Computed values

According to HSE12s, MnPtCoAl in F-43m has a mean atomic volume of 14 Å³ per atom.

According to BLYP+D3, HP1-silicon(IV) sulfide in P2₁/c (+2.4% shear deformation between [010] and [100]) has a theoretical bandgap energy of 2.9 eV.

According to PET-OMat-S (machine-learned potential), Al5 Pd2 Pt1 in I4/mmm has a lowest zone-centre optic mode frequency (negative when imaginary) of 45.99 cm⁻¹.

At the r²SCAN level, Hg1 Li2 S2 Se2 Si1 in Aem2 shows a theoretical bandgap energy of 2.3 eV.

According to r²SCAN, Ca1 In1 Rh1 in Pnma has an electronic DOS in a window of about ±0.4 eV centered on the Fermi energy of 0.488 states/eV per atom, a shear modulus (VRH average) of 25.10 GPa, a Hill-averaged Young's modulus of 67.97 GPa, a ν_H of 0.354, a polycrystalline P-wave velocity of 4.117 km s⁻¹ and a polycrystalline transverse sound velocity of 1.958 km s⁻¹.

At the r²SCAN level, Al1 Ga1 Zn2 in C2/m (-2.4% isotropic strain within the (001) plane) shows a maximum distance from Al to its first-shell neighbors of 2.864 angstrom and a strain along the (001) plane normal of 1.672 %.

At the r²SCAN level, Pd₂Si (dipalladium silicide) in P6₃/mmc shows a mean atomic volume of 14 Å³ per atom. In experiments on Pd2Si (P-62m), the volume is 13.94 Å³/atom (diffraction).

At the r²SCAN level, As1 Cl3 H4 Pb1 in R3 shows a directionally averaged hole effective mass (harmonic mean) of 0.225 mₑ.